Calculated properties

compound; symmetry; system; functional; remark; result; experiment
WZrSi; -; (001)-oriented slab, around 8 Å in thickness, indices relative to the ordered structure's axes; MS1; -; work function φ 4.1 eV; -
Pt2AgZn2; P4/mbm; (100) surface, 7.3 Å film; HSE06; -; electronic DOS in a window of about ±0.2 eV centered on the Fermi energy 0.227 states/eV per atom; -
monoclinic AlGa₂NP₂; Cm; neutral antisite Ga on the Al sublattice (next to 1 N), 36-atom host supercell, chemical potentials taken from the elemental phases; r2SCAN+rVV10; -; formation enthalpy 0.5 eV; -
monoclinic Ga₄N₃As; Pm; neutral antisite Ga on the As sublattice, periodic cell with 32 atoms; PBEsol; -; electronic DOS in a window of about ±0.4 eV centered on the Fermi energy 0.082 states/eV per atom; -
Y4TaN5; I4; O substituting for N (6-fold site), 1 in 20; HSE06; -; electronic DOS in a window of about ±0.4 eV centered on the Fermi energy 0.189 states/eV per atom; -
trigonal Ti₂NbSi₂C₅; P3m1; -; r2SCAN; -; electronic DOS in a window of about ±0.4 eV centered on the Fermi energy 0.308 states/eV per atom; -
tetragonal W₈Ti; I4/mmm; (110) slab, thickness t = 13.4 Å; PBEsol; -; calculated bandgap energy 0.0 eV; -
tetragonal AgZr₄Hf; P4/mmm; (110) slab, thickness t = 4.4 Å; r2SCAN; -; work function φ 3.9 eV; -
tetragonal Al₃CoMn₂; P4/mmm; Sn at the Al position (12-fold site), 1/12 substitution; PBEsol+DMFT; -; "maximum long-time d-shell magnetic moment in the paramagnetic phase 2.281 μB; largest instantaneous d-electron local moment 2.775 μB"; -
trigonal CuNiCo₂; P3m1; (112̄0) slab, thickness t = 6.2 Å; SevenNet-0 (machine-learned potential); -; E_surf 2.0 J/m²; -
monoclinic Cu₂RuSc₈; C2/m; -; r2SCAN; -; smallest interatomic separation 2.567 Å; -
cubic Co₆BSnPb; F4̄3m; -; LDA; doubtful: it includes the strain energy of another functional's geometry; ΔH_mix relative to Co₆BSn₂ (Fm3̄m) and Co₆BPb₂ (Fm3̄m) 39.07 meV/atom; -
hexagonal ZnIrLa; P6̄m2; (112̄0) slab, thickness t = 6.5 Å; GAM; -; work function φ 3.5 eV; -
orthorhombic Au₂BaSiSe₄; I222; (001) slab, thickness t = 12.4 Å; r2SCAN; -; E_surf 0.3 J/m²; -
monoclinic Cd₄MgSeTe₄; Cm; (010) slab, thickness t = 9.1 Å; PBEsol; -; calculated bandgap energy 1.6 eV; -
CdMgZnO3; Cmc21; -; PBEsol+D3; doubtful: it includes the strain energy of another functional's geometry; ΔH_mix relative to CdZn₂O₃ (P21) and CdMg₂O₃ (P21) -4.109 meV/atom; -
MnCo5Ga4; P4/mmm; -; r2SCAN; doubtful; cell volume per atom 12 Å^3/atom; -
Zr3TiO8; Cmmm; (100) surface, 10.1 Å film; r2SCAN; -; E_surf 1.1 J/m²; -
triclinic SnGe₃Si; P1; -; HSE06; -; electronic DOS in a window of about ±0.4 eV centered on the Fermi energy 0.025 states/eV per atom; -
monoclinic IrSi (iridium monosilicide); P2₁/c; (100) slab, thickness t = 12.6 Å; r2SCAN+rVV10; -; work function φ 5.1 eV; IrSi (Pnma): work function = 5.08 eV (photoemission in UHV)
monoclinic PbHfSr₂O₆; P2₁/c; -; HSE06; -; "calculated largest Eg near the Fermi energy 4.002 eV; calculated HOMO-LUMO energy gap ΔEHL 4.002 eV"; -
Y2Pt4InAl; -; (10-10) film, about 8 Å thick, with Co for the outermost Pt; HSE06; -; "electronic DOS in a window of about ±0.2 eV centered on the Fermi energy 0.433 states/eV per atom; spin polarisation of the electronic states near the Fermi level -2.68 %; largest on-site spin moment 1.923 μB"; -
trigonal SrBaS₂O₈; P3̄m1; N at the O position (1-fold site), 1/24 substitution; rMS-RPBEl; -; "net magnetic moment of the simulation cell (spin only) 1 μB; largest on-site spin moment 0.526 μB"; -
SnGe3Se3Te; R3m; (11-20) surface, 6.1 Å film; LDA; -; calculated bandgap energy 0.7 eV; -
rhombohedral Ru (ruthenium); R3̄m; (112̄0) slab, thickness t = 4.0 Å; SG4; -; electronic DOS in a window of about ±0.2 eV centered on the Fermi energy 1.520 states/eV per atom; -
trigonal selenium; P3₁21; Bi at a substitutional site, 1/27 substitution; r2SCAN+D3(BJ); -; "a 4.308 Å; lattice constant c 5.066 Å; ⟨d⟩ from the doped site to its 2 NNs 2.717 Å; relative variation of the volume per atom -0.441 %"; -
rhombohedral AlFeLa₂O₆; R3̄; neutral antisite Fe on the Al sublattice, periodic cell with 40 atoms; PBEsol; not the ground state; "net magnetic moment of the simulation cell (spin only) 21 μB; largest on-site spin moment 3.880 μB"; -
hexagonal PtScMg; P6̄2m; (101̄0) slab, thickness t = 6.1 Å; PBEsol; -; electronic DOS in a window of about ±0.2 eV centered on the Fermi energy 0.804 states/eV per atom; -
Mo₄Te₅Se₂S; -; 2D form; LDA; doubtful; EA 4.0 eV; -
Sc2S3; P-3m1; sheet, 1 layer; MACE-MPA-0+D3(BJ) (machine-learned potential); -; cleavage energy 0.3 J/m²; -
hexagonal Rh₃BaGe₂; P6/mmm; Sr at the Ba position, 1/6 substitution; PET-OMAD-S (machine-learned potential); -; substitutional energy -0.4 eV; -
rhombohedral Al₄Ni₂IrRu; R3̄m; neutral antisite Al on the Ir sublattice, periodic cell with 32 atoms; r2SCAN; -; electronic DOS in a window of about ±0.4 eV centered on the Fermi energy 0.444 states/eV per atom; -